Calculated properties

Q: What does DFT-PBEsol give for rutile HfO2 (P4_2/mnm, #136)?
A: The single-crystal elastic constant C33 is 482.1 GPa and the single-crystal elastic constant C44 is 105.4 GPa.

Task: estimate the AM05 result for LiCrTe2 (P-3m1) (remark: doubtful: it includes the strain energy of another functional's geometry).
Answer: ΔH_f -0.44 eV atom⁻¹

Task: estimate the PET-OMat-S+D3(BJ) (machine-learned potential) result for Si3GeO8 (C2) (+2.25% shear strain between [010] and [001]).
Answer: elastic strain energy 1.327 meV per atom and shear stress τ 1.332 GPa

Task: estimate the DFT-PBE result for YIn3Te4 (I422, #97).
Answer: mean atomic volume 29.7 Å^3/atom

Task: estimate the WC result for NbFeSb (F-43m, #216).
Answer: calculated energy gap 0.53 eV
Experimentally, NbFeSb (F-43m) has a band gap of 0.41 eV (room-temperature FTIR reflectance).

Task: estimate the HSEsol result for a 2D sheet of SnMgO2 (uniaxially strained by +1.5% along a shortest lattice vector) (remark: doubtful).
Answer: ionization potential 4.39 eV

Task: estimate the DFT (LDA) result for SnPtS4 (C2/m, #12) (+3% biaxial strain parallel to (001), zero out-of-plane strain) (remark: doubtful).
Answer: hole conductivity effective mass (directional harmonic mean) 0.732 m₀

Q: What does r2SCAN+rVV10 give for anatase (TiO2) (under biaxial strain of -1% in the (110) plane) (remark: doubtful)?
A: The hole conductivity effective mass (directional harmonic mean) is 1.429 m₀.
Measurements on unstrained TiO2 (anatase, I41/amd) find a hole mass of 0.8 m_e.

Q: What does DFT-PBEsol give for Ga7AlAs8 (P-4m2)?
A: The mean atomic volume is 22.7 Å^3/atom.

Task: estimate the DFT-PBEsol result for NiAgIn (P3m1, #156).
Answer: mean atomic volume 15.9 Å^3/atom

Q: What does HSEsol give for BiTeBr (P6_3mc, #186) (lattice fixed to that of BiTeCl)?
A: The calculated energy gap is 1.44 eV.
Experimentally, unstrained BiTeBr (CdI2 type, P3m1) has a band gap of 0.6 eV (approximate value).

Task: estimate the revTPSS result for HfTi3N4 (Cmmm) (+1% biaxial strain in the (001) plane).
Answer: mean density of states in a window of roughly ±0.2 eV centred on E_F 0.425 states/eV per atom